At the GGA-PBEsol level, WMo in Cmmm (+2% biaxial strain in the (001) plane) shows an energy relative to the unstrained structure of 17.20 meV atom⁻¹ and an average in-plane stress (σ_xx + σ_yy)/2 (tensile > 0) of 8.922 GPa. According to WC, CoNi₄Si₁₀ (cobalt nickel silicide) in #166 (-2.25% [0001] uniaxial strain, lateral dimensions fixed) has a D(E) averaged from about 0.4 eV below to about 0.4 eV above E_F of 0.216 states/eV per atom. At the PBE+D3(BJ) level, ordered ZrS₀.₅Se₁.₅ in #156 shows an elastic stiffness coefficient c33 of 47.97 GPa and an elastic stiffness coefficient c44 of 14.26 GPa. According to GGA-PBEsol, the Ru-Co-Ni-Al compound RuCoNiAl₆ in #44 has a volume per atom of 15 A^3/atom. According to PET-OMAD-S (machine-learned potential), rhombohedral B₁₃C₂ has a lowest Γ-point phonon frequency excluding acoustic modes (imaginary reported as negative) of 362.5 1/cm. According to GGA-PBE, gallium(III) antimonide-I has a polycrystalline shear modulus in the Voigt-Reuss-Hill approximation of 28.45 GPa, an aggregate Young's modulus Y (VRH) of 70.44 GPa, an elastic stiffness coefficient c11 of 71.89 GPa, an elastic stiffness coefficient c12 of 31.29 GPa, an elastic stiffness coefficient c44 of 35.66 GPa and an isotropic Poisson ratio (VRH) of 0.238. In the lab, it shows a shear modulus of 34 GPa (polycrystal, 298 K), a Young's modulus of 76 GPa (cubic, 298 K), a C11 of 88.5 GPa (ZnS type, single crystal, adiabatic), a C12 of 41.2 GPa (302 K, ultrasonic pulse-echo), a C44 of 43.3 GPa (single crystal, 298 K, adiabatic) and a Poisson's ratio of 0.3 (sphalerite). At the revPBE level, Cu₂HfVO₄ (copper hafnium vanadium oxide) in #123 shows a total magnetic moment per atom of 0.3 μ_B/atom. According to rSCAN, zinc-blende ZnSe in #216 ((110)-plane biaxial strain: -1.5%) has a volume per atom of 22 A^3/atom. As measured, unstrained ZnSe (F-43m) has a volume of 22.55 Å³/atom (diffraction). According to GGA-PBE, tungsten monocarbide in #186 has a Debye temperature (elastic) of 323.5 K. In experiments on WC (P-6m2), the Debye temperature is 617 K (from elastic constants, per gram-atom of alloy). According to MACE-MPA-0 (machine-learned potential), Bi₂MnFeO₆ (bismuth manganese iron oxide) in #146 (remark: without LO-TO splitting) has a top zone-centre optical mode of 478 1/cm. According to PBE+D3(BJ), a 2D form of SnBiSbSe₄ (remark: doubtful) has an ionization potential (IP) of 5.5 eV. According to PBE+D3(BJ), Sn4S5Se3 in P3m1 (-1.5% biaxial strain in the (0001) plane, other dimensions held) has a computed band gap of 0.2 eV. Experiment gives unstrained SnS1.25Se0.75 (alloy, P-3m1) an optical gap of 1.71 eV (300 K, piezoreflectance).